Simulation summary

crystal  space group  case  theory  remark  result  experiment
SrAuP  P-6m2  -  HISS  -  electronic density of states near the Fermi level (within about 0.2 eV) 0.077 states/eV per atom  -
beta-silver aluminate  -  -  DFT (LDA)  doubtful: it includes the strain energy of another functional's geometry  ΔHf -2.1 eV/atom  -
MgNbPt₂  P4/mmm  -  r2SCAN+D3(BJ)-ATM  -  mean atomic volume 16 Å^3/atom  -
1T-titanium diselenide  -  +1.2% [1-100] uniaxial strain  r2SCAN+D3(BJ)  -  mean atomic volume 22 Å^3/atom  unstrained TiSe2 (P-3m1): volume 21.60 Å³/atom (diffraction)
CsNaOsO₄  I-4  under biaxial strain of -0.5% in the (100) plane  DSH  -  computed bandgap 5.1 eV  -
Ge2Bi2Se5  R3m  -  rVV10  -  shear modulus (VRH average) 12.94 GPa; Young's modulus (Voigt–Reuss–Hill average) 34.55 GPa; elastic constant C11 68.08 GPa; elastic constant C12 29.00 GPa; elastic constant C13 21.51 GPa; elastic constant C33 43.38 GPa  -
Ge₂ZnS₂Te  P3m1  in the Ge₂SnS₂Te lattice  PET-OMAD-S (machine-learned potential)  without LO-TO splitting  highest Γ-point phonon frequency 261 cm⁻¹  -
montroydite (HgO)  Pnma  +1.12% shear strain between [100] and [001]  vdW-DF-cx  doubtful: it relaxed to a cell whose proportions differ from the given one's by over 8%; without LO-TO splitting  highest Γ-point phonon frequency 460 cm⁻¹  -
Ag7P  Fm-3m  -  PET-MAD-S 1.6 (machine-learned potential)  -  bulk modulus B 87 GPa  -
CrMn₂Pd  Fm-3m  -  DFT-r2SCAN  without LO-TO splitting  highest Γ-point phonon frequency 251 cm⁻¹  -
Ba₂Zn₄AlGaCd₂  Amm2  -  DFT-PBEsol  -  frequency of the lowest Γ-point optical mode (negative values denote imaginary frequencies) 40.96 cm⁻¹  -
BeMg₄SSe₄  R3m  -  DFT-r2SCAN  -  ΔHf -1.3 eV/atom  -
Cu₂GaAlOSe₃  P1  -  r2SCAN+D3(BJ)-ATM  -  ΔHf -0.8 eV/atom  -
KAgSO₄  I-4  -  MACE-MPA-0 (machine-learned potential)  -  ΔHf -1.5 eV/atom  -
Nb2PtAl3  Cmmm  -  BEEF-vdW  -  frequency of the lowest Γ-point optical mode (negative values denote imaginary frequencies) 71.18 cm⁻¹  -
Sc2SbSe  P4/mmm  -  MACE-MPA-0 (machine-learned potential)  -  bulk modulus B 65 GPa  -
rhombohedral Se  R-3  at 6 GPa  PET-MAD-S 1.6+D3(BJ) (machine-learned potential)  without LO-TO splitting  highest Γ-point phonon frequency 232 cm⁻¹  Se (trigonal, P3121) at ambient pressure: highest zone-centre phonon 29.5 meV (A1 mode, Raman)
B₂NP  P3m1  -  DFT-HSE06  -  mean atomic volume 9 Å^3/atom  -
K₂BaO₂  P-3m1  -  BEEF-vdW  -  ΔHf -1.7 eV/atom  -
MgYGaO₄  Imma  -  PET-OMAD-S (machine-learned potential)  -  bulk modulus B 151 GPa  -
ordered Sn₀.₄Si₀.₁Ge₀.₅  Imm2  (010) biaxial strain, ε∥ = -3%, ε⊥ = 0  DFT-HSE06  -  E(ε) − E(0) 24.27 meV/atom; avg. in-plane stress (+ = tension) -5.054 GPa  -
ZrTi₃Ag₄In₄  P-43m  -  PET-MAD-S 1.6 (machine-learned potential)  -  bulk modulus B 87 GPa  -
Pd2CuZn  P4mm  -  DFT-PBEsol  -  mean atomic volume 13 Å^3/atom  -
AlB2-type VB2  P6/mmm  -  LDA (VWN)  -  electronic density of states near the Fermi level (within about 0.2 eV) 0.410 states/eV per atom; avg. Fermi velocity vF 4.871 10⁵ m/s  -